Computed values

Q: What does PBE give for Sn substituting for P in In4PAs2Sb (P3m1) (1 in 4) (remark: doubtful: it includes the strain energy of another functional's geometry)?
A: The substitution energy E_sub is 0.97 eV.

Task: estimate the PBE result for ordered Al0.25Ga0.75Sb (#215) (remark: doubtful: the smearing may have much effect on the result).
Answer: Debye temperature from elastic wave velocities 243.8 K

Task: estimate the PBEsol result for Hg2PBr (11-20) (#160) (film thickness 4.3 Å).
Answer: surface energy per unit area 0.09 J/m²

Task: estimate the LDA result for RuNi (#123).
Answer: DOS near EF (about ±0.2 eV) 1.389 states/eV per atom and avg. Fermi velocity vF 3.668 10⁵ m/s

Task: estimate the PBE result for ordered Mg0.75Zn0.25O (#221).
Answer: unit-cell parameter a 4.272 Å

Task: estimate the HSE06@PBE result for the (010) surface of LiBO2 (P21/c) (8.7 Å film).
Answer: ionisation energy 7.78 eV

Task: estimate the PBE result for bcc Fe (110) (#229) (film thickness 5.9 Å).
Answer: net magnetization 2.46 μ_B/atom

Task: estimate the PBEsol result for Rb2LiRhCl6 (#164).
Answer: volume per atom 24.8 Å³/atom

Q: What does PET-OMAD-S (machine-learned potential) give for P replacing Ge (site 4 of 4) in Si3Ge2Sn (#156) (substitution level 1/12)?
A: The substitution energy E_sub is 0.39 eV.

Task: estimate the GLLB-SC result for a freestanding sheet of ordered InSe0.5S0.5 (#156) (4-layer).
Answer: me* 0.20 m_e

Task: estimate the LDA result for WTiO4 (I-4m2).
Answer: bulk modulus 209 GPa

Q: What does LDA give for a neutral B vacancy in orthorhombic RuB2 (24-site supercell)?
A: The DOS near EF (about ±0.4 eV) is 0.213 states/eV per atom.

Task: estimate the PBEsol result for TiGeSi (#43).
Answer: unit-cell parameter a 4.881 Å, length of lattice vector b 8.626 Å, lattice parameter c 8.362 Å, ρ 5.606 g/cc, mean NN distance 2.571 Å and shortest interatomic distance 2.571 Å

Q: What does optB88-vdW give for a sheet of Nb3MoO8?
A: The E_vac − EF is 7.73 eV.

Measurements on the (110) surface of GaP (F-43m) find an electron affinity of 3.74 eV ((110) face, photoemission ionisation energy less the band gap).
Task: estimate the RPBE result for GaP (110) (film thickness 7.7 Å).
Answer: electron affinity 3.93 eV

Q: What does PBE give for CuSe2 (010) (#58) (film thickness 12.2 Å)?
A: The E_vac − EF is 4.96 eV.